Computed values

compound  space group  system  functional  remark  result  observed
tetragonal YFe2Ge2  #139  -  DFT (PBEsol)  -  cell length a 3.940 angstrom; lattice constant c 9.967 angstrom  a = 3.968, c = 10.463 Å (ThCr2Si2-type tetragonal, X-ray powder diffraction refinement)
cubic Cr23C6  #225  Be on the Cr site (12-fold site), site fraction 1/23  r2SCAN meta-GGA  -  cell length a 10.45 angstrom; mean dopant–neighbour distance over the 12 closest atoms 2.497 angstrom; atomic volume change ΔΩ/Ω0 -0.864 %  -
tetragonal LiAg3Cl4  #121  -  DFT (PBEsol)  -  cell length a 5.782 angstrom; lattice constant c 11.49 angstrom  -
InSbSe3  -  atomically thin sheet  r2SCAN meta-GGA  -  cell length a 4.019 angstrom; geometric thickness (center to center of the outermost atoms) 6.548 angstrom  -
monoclinic NiWO4  #13  Al on the Ni site, site fraction 1/4  r2SCAN meta-GGA  not the ground state  cell length a 4.543 angstrom; lattice constant b 5.608 angstrom; lattice constant c 4.903 angstrom; mean dopant–neighbour distance over the 6 closest atoms 1.931 angstrom; atomic volume change ΔΩ/Ω0 -1.788 %  -
tetragonal RuFe2Al3  #123  -  DFT (PBEsol)  -  cell length a 2.907 angstrom; lattice constant c 8.617 angstrom; theoretical density 6.697 g/cm³; mean nearest-neighbour distance 2.494 angstrom; min. internuclear distance 2.467 angstrom  -
UScS3  Cmcm  Cd substituting for Sc, 1 in 6  DFT (PBEsol)  -  cell length a 3.668 angstrom; lattice constant b 12.12 angstrom; lattice constant c 8.919 angstrom; mean dopant–neighbour distance over the 6 closest atoms 2.616 angstrom; atomic volume change ΔΩ/Ω0 1.026 %  -
orthorhombic Sr4SiGe3  #25  Pb on the Ge site (site 3 of 3), site fraction 1/12  r2SCAN meta-GGA  -  cell length a 4.191 angstrom; lattice constant b 4.853 angstrom; lattice constant c 11.41 angstrom; mean dopant–neighbour distance over the 2 closest atoms 2.831 angstrom; atomic volume change ΔΩ/Ω0 1.741 %  -